Computed values

1. CdIn2GeSbAs3 [Cm], -1.5% uniaxial strain along [010]: r2SCAN unit-cell edge length a 8.714 angstrom, lattice parameter b 8.586 angstrom, unit-cell edge length c 7.409 angstrom, density ρ 5.594 g cm⁻³, average nearest-neighbor distance 2.545 angstrom, shortest Sb–neighbor distance in the first coordination shell 2.628 angstrom
2. Sc3Pt2Al [Immm], -2% biaxial strain in the (001) plane: r2SCAN unit-cell edge length a 3.529 angstrom, lattice parameter b 4.267 angstrom, unit-cell edge length c 14.75 angstrom, density ρ 8.252 g cm⁻³, average nearest-neighbor distance 2.717 angstrom, shortest Al–neighbor distance in the first coordination shell 2.769 angstrom
3. Ti3Ir2NiZnAl2 [Amm2]: r2SCAN unit-cell edge length a 2.976 angstrom, lattice parameter b 12.30 angstrom, unit-cell edge length c 7.164 angstrom, density ρ 8.944 g cm⁻³, average nearest-neighbor distance 2.543 angstrom
4. MoTlOCl4 [C2]: r²SCAN+rVV10 unit-cell edge length a 11.80 angstrom, lattice parameter b 4.042 angstrom, unit-cell edge length c 7.334 angstrom, density ρ 4.617 g cm⁻³, average nearest-neighbor distance 2.287 angstrom, β angle of the conventional unit cell 109.6 °
5. ordered Sc0.75In0.25N [I4/mmm], at 1.5 GPa: r2SCAN unit-cell edge length a 4.536 angstrom, unit-cell edge length c 9.101 angstrom, density ρ 5.421 g cm⁻³, average nearest-neighbor distance 2.242 angstrom, shortest Sc–neighbor distance in the first coordination shell 2.198 angstrom, first-shell Sc bond distance (max.) 2.275 angstrom
6. ordered Sn0.5Ge0.5S0.25Se0.75 [R3m]: r2SCAN unit-cell edge length a 4.016 angstrom, unit-cell edge length c 43.63 angstrom, density ρ 5.327 g cm⁻³, average nearest-neighbor distance 2.703 angstrom
7. gamma-CuTi-type TiAg, +1.6% uniaxial strain along [110]: r2SCAN unit-cell edge length a 2.909 angstrom, unit-cell edge length c 8.128 angstrom, density ρ 7.524 g cm⁻³, average nearest-neighbor distance 2.834 angstrom, shortest Ti–neighbor distance in the first coordination shell 2.770 angstrom, first-shell Ti bond distance (max.) 2.949 angstrom [experiment: unstrained TiAg (tP4, P4/nmm): a = 4.11 Å]
8. L10 NiFe [P4/mmm]: r2SCAN unit-cell edge length a 2.521 angstrom, unit-cell edge length c 3.531 angstrom, density ρ 8.477 g cm⁻³, average nearest-neighbor distance 2.509 angstrom, shortest Fe–neighbor distance in the first coordination shell 2.509 angstrom, first-shell Fe bond distance (max.) 2.521 angstrom [experiment: a = 2.533, c = 3.582 Å (tetrataenite, X-ray diffraction); NiFe (tetrataenite, P4/mmm): density = 8.275 g/cm³ (calculated from cell)]
9. YScC [P2/m], +1.6% uniaxial strain along [010]: r2SCAN unit-cell edge length a 5.959 angstrom, lattice parameter b 3.547 angstrom, unit-cell edge length c 6.085 angstrom, density ρ 3.914 g cm⁻³, average nearest-neighbor distance 2.350 angstrom, shortest Sc–neighbor distance in the first coordination shell 2.273 angstrom
10. ordered Mg0.25Cd0.5Hg0.25Te [P-42m], at 4 GPa: HSE06 unit-cell edge length a 6.347 angstrom, unit-cell edge length c 6.375 angstrom, density ρ 6.207 g cm⁻³, average nearest-neighbor distance 2.734 angstrom, shortest Mg–neighbor distance in the first coordination shell 2.715 angstrom, first-shell Mg bond distance (max.) 2.715 angstrom
11. monoclinic dicopper tin trisulfide, -0.5% uniaxial strain along [001]: PBEsol unit-cell edge length a 6.589 angstrom, lattice parameter b 11.44 angstrom, unit-cell edge length c 6.582 angstrom, density ρ 4.855 g cm⁻³, average nearest-neighbor distance 2.292 angstrom, shortest S–neighbor distance in the first coordination shell 2.262 angstrom [experiment: Cu2SnS3 (Cc): a = 6.653, b = 11.537, c = 6.665 Å (single crystal, single-crystal X-ray diffraction, on the paper's own axes); unstrained Cu2SnS3 (monoclinic, Cc): density = 4.708 g/cm³ (single crystal, X-ray density)]
12. FePt [Fddd]: r2SCAN unit-cell edge length a 5.333 angstrom, lattice parameter b 5.335 angstrom, unit-cell edge length c 7.857 angstrom, density ρ 14.91 g cm⁻³, average nearest-neighbor distance 2.666 angstrom, Pt–neighbour distance averaged over the 12 closest atoms 2.704 angstrom [experiment: FePt (tetraferroplatinum, P4/mmm): density = 15.07 g/cm³]